Computed values

## SnSi₂ [Imma], at a pressure of 3 GPa
GFN1-xTB (tight binding) results
average volume per atom: 23.8 Å³ per atom

## TiBr₄ [C2/c], -2.4% biaxial strain parallel to (001)
PET-MAD-S 1.6+D3(BJ) (machine-learned potential) results
average volume per atom: 28.4 Å³ per atom
expt.: unstrained TiBr4 (Pa-3): volume 35.67 Å³/atom (diffraction)

## MoSeTe [R3m]
SevenNet-0+D3(BJ) (machine-learned potential) results
average volume per atom: 22.4 Å³ per atom

## AuCu₅Cl₆ [P3m1]
DFT (LDA) results
average volume per atom: 18.7 Å³ per atom

## CoNi₆Cu [P4/mmm], ε_[001] = +0.8%, uniaxial
MACE-MPA-0 (machine-learned potential) results
average volume per atom: 11.1 Å³ per atom

## SiGe₅N₈ [Pm], ε_[001] = -0.75%, uniaxial
r²SCAN+D3(BJ)-ATM results
average volume per atom: 11.9 Å³ per atom

## BaSnS₂ [P2₁/c], ε_[010] = +2%, uniaxial
MACE-MPA-0 (machine-learned potential) results
average volume per atom: 31.0 Å³ per atom
expt.: unstrained BaSnS2 (P21/c): volume 28.57 Å³/atom (diffraction)

## Li₄Na₂HgPb [P4/mmm], +1.6% biaxial strain parallel to (001)
SCAN results
average volume per atom: 20.8 Å³ per atom

## monoclinic CsHSO₄, ε_[100] = -0.8%, uniaxial
SevenNet-0 (machine-learned potential) results
average volume per atom: 17.5 Å³ per atom
expt.: unstrained CsHSO4 (P21/c): volume 16.34 Å³/atom (diffraction)

## MgAl2SnO6 [R32], at 12 GPa
CHGNet 0.3.0 (machine-learned potential) results
average volume per atom: 9.3 Å³ per atom

## SrSc₂NbO₆ [R32]
SevenNet-l3i5 (machine-learned potential) results
average volume per atom: 13.2 Å³ per atom

## W₂SSe₂Te [P3m1], ordering with P3m1 symmetry, 17% of pairs unlike
r²SCAN+D3(BJ) results
average volume per atom: 21.0 Å³ per atom

## SnZnTe₂ [P-6m2]
DFT (LDA) results
average volume per atom: 33.1 Å³ per atom

## BaCdSb₂ [I4/mmm], -4.5% biaxial strain parallel to (001)
PET-OMAD-S (machine-learned potential) results
average volume per atom: 29.3 Å³ per atom

## Mn₂Fe₃Co₃ [Pmm2], ε_[100] = +2.4%, uniaxial
MACE-MPA-0 (machine-learned potential) results
average volume per atom: 11.1 Å³ per atom

## LuF3 [P-3m1], -3.6% uniaxial strain along [0001]
SevenNet-0 (machine-learned potential) results
average volume per atom: 13.3 Å³ per atom